rhombohedral C4 Mo1 Nb2 V1 (space group R3m, no. 160) by BEEF-vdW => formation energy per atom -0.4 eV atom⁻¹
orthorhombic As1 Ga1 In1 Sb1 (space group Pmm2, no. 25) by r²SCAN => compression modulus 54 GPa
PdCoO2 delafossite by r²SCAN => lattice parameter a 2.825 angstrom, unit-cell edge length c 17.75 angstrom, ρ_calc 8.009 g/cc, average nearest-neighbor distance ⟨d_NN⟩ 1.919 angstrom, minimum first-shell distance around Pd 2.000 angstrom, maximum first-shell bond length around palladium 2.000 angstrom [observed: a = 2.83, c = 17.73 Å (3R delafossite, 300 K)]
rhombohedral O6 Sc1 V3 (space group R3, no. 146) by SOGGA => average volume per atom 10 Å^3/atom
tetragonal Al1 B2 N3 (space group I-4m2, no. 119), at 1.5 GPa by GGA-PBEsol => theoretical min. direct gap 3.461 eV
6H-SiC, (0001)-plane biaxial strain: +0.8% by GW (G₀W₀@HSE06) => theoretical E_gap 3.1 eV [observed: unstrained SiC (6H, P63mc): band gap = 3.0 eV (UV-Vis-NIR transmission)]
rhombohedral Ga3 In1 P2 Sb2 (space group R3m, no. 160), at the lattice parameters of InGa3As2Sb2 by GGA-PBEsol => theoretical E_gap 0.0 eV
tetragonal Ge4 Nb3 Ti1 Zr4 (space group I-42m, no. 121) by MACE-MPA-0 (machine-learned potential) => arithmetic mean of the Voigt and Reuss shear moduli 69.83 GPa, Young's modulus (Voigt–Reuss–Hill average) 181.2 GPa, highest Gamma-point phonon wavenumber of the calculated cell 266.7 cm⁻¹, mixing energy relative to ZrTiGe and ZrNbGe in the P4/nmm structure -7.295 meV/atom, Poisson's ratio (Voigt–Reuss–Hill average) 0.297, v_L (polycrystal) 5.760 km/s
monoclinic Ba2 Nb2 O7 (space group C2/m, no. 12), +3% uniaxial deformation along [010] by G0W0+BSE => exciton binding energy (lowest direct state) 1.634 eV, first bright exciton energy E_X 4.337 eV, n at 589 nm including e–h interaction 1.897
cubic Hf1 In1 Ir1 Ru1 (space group F-43m, no. 216) by r²SCAN => theoretical E_gap 0.0 eV
rhombohedral As1 Au1 Sr2 (space group R3m, no. 160) by GGA-PBEsol => v_t (polycrystal) 1.609 km/s, elastic Debye temperature θ_D 169.0 K
NaInGeF6 (space group P312) by PET-MAD-S 1.6 (machine-learned potential) => compression modulus 26 GPa
rhombohedral Ag1 Ga1 Sr1 Zn1 (space group R3m, no. 160) by GGA-PBEsol => formation energy per atom -0.3 eV atom⁻¹
tetragonal In1 Rh2 Sn1 (space group P4/mmm, no. 123) by PET-OMAD-S (machine-learned potential) => lowest optical-branch frequency at the BZ center (negative for an imaginary mode) 102.8 cm⁻¹
hexagonal As2 Mo1 (space group P-6m2, no. 187) by r²SCAN => average volume per atom 19 Å^3/atom [observed: As2 Mo1 (C2): volume = 16.77 Å³/atom (diffraction)]
tetragonal In3 Sb1 Se2 (space group I4/mmm, no. 139), [110] axis strained by +2.4%, remaining dimensions unchanged by r²SCAN (remark: without LO-TO splitting) => highest Γ-point phonon frequency 154 cm⁻¹
Li4OI2 (space group I4/mmm) by r²SCAN-L => CBM effective mass 0.68 m0
tetragonal B1 Pt1 Rh2 Sc1 (space group P4/mmm, no. 123) by r²SCAN (remark: without LO-TO splitting) => highest Γ-point phonon frequency 619 cm⁻¹
orthorhombic In1 Pt2 Zn1 (space group Pmm2, no. 25) by r²SCAN => average volume per atom 16 Å^3/atom
K2LiInCl6 (space group P-3m1) by r²SCAN => CBM effective mass 0.63 m0
tetragonal Ga1 W1 Zn2 (space group P4/mmm, no. 123) by RPA@r²SCAN => formation energy per atom 0.2 eV atom⁻¹
orthorhombic As2 Cd3 P1 Rb1 Zn1 (space group Pmm2, no. 25), at the lattice parameters of RbMg3ZnPAs2 by HSE => theoretical min. direct gap 0.899 eV
hexagonal Ca2 I1 N1 (space group P63/mmc, no. 194), (10-10)-plane biaxial strain: +3% by mBEEF => elastic strain energy 12.70 meV/atom, average in-plane stress (σ_xx + σ_yy)/2 (tensile > 0) 2.763 GPa
cubic Cu3N, (001)-plane biaxial strain: +1.5% by r²SCAN => average volume per atom 14 Å^3/atom [observed: unstrained Cu3N (Pm-3m): volume = 13.87 Å³/atom (diffraction)]